crystal  space group  case  theory  remark  magnetic moment per atom [Bohr magnetons per atom]  experimental value
C<sub>30</sub>H<sub>16</sub>N<sub>9</sub>  P-1  -  r2SCAN  -  0.0  -
Fe1 Mn1 Ni3  Cmcm  -  PBEsol  doubtful: the run may have ended in a false, metastable or unconverged electronic or spin state  1.6  -
LuFeNO  P4/mmm  spins parallel  PBEsol  -  1.0  -
HfCr4Zn3  P4/mmm  -  PBEsol  not the ground state  1.4  -
Co2 In1  P6<sub>3</sub>/mmc  -  LAK  -  1.2  -
α-oxygen  C2/m  at 1.5 GPa  mTASK  -  1.0  -
Cd4 Mn1 Pd5  P4/mmm  FM  LDA  -  0.4  -
Fe2 Mn1 Pd5 Pt2  P4mm  under biaxial strain of -2.4% in the (001) plane  PBEsol  doubtful  1.1  -
Co1 Pt1 Rh1 Ta1  Pmmm  ε_[001] = +1%, uniaxial  PBEsol+SOC  -  0.2  -
Co1 In1 Ni1 Sb1  Pmma  under biaxial strain of +3% in the (100) plane  PBEsol  -  0.2  -
BaPbMnO4  I4mm  -  vdW-DF  -  0.0  -
Fe1 Mn1 Ni1 Pt1  Pmmm  at 3 GPa  LDA  -  0.0  -
Mn3Pd7  C2/m  spins alternating (010) planes  PBEsol  -  0.0  -
Rh2O3(II)-type iron(III) oxide  -  under biaxial strain of -2.25% in the (100) plane  BEEF-vdW  -  1.5  unstrained Fe2O3 (γ (cubic, spinel type), Fd-3m): saturation moment per atom = 0.478 μB (at saturation)
Co1 Mn1 Pd2  I4/mmm  -  PBEsol  -  1.5  -
Ge2 Mn2 Sm1  I4/mmm  -  HSE06  -  2.8  saturation moment per atom = 0.68 μB (powder, 1.5 K, magnetisation to 7 T)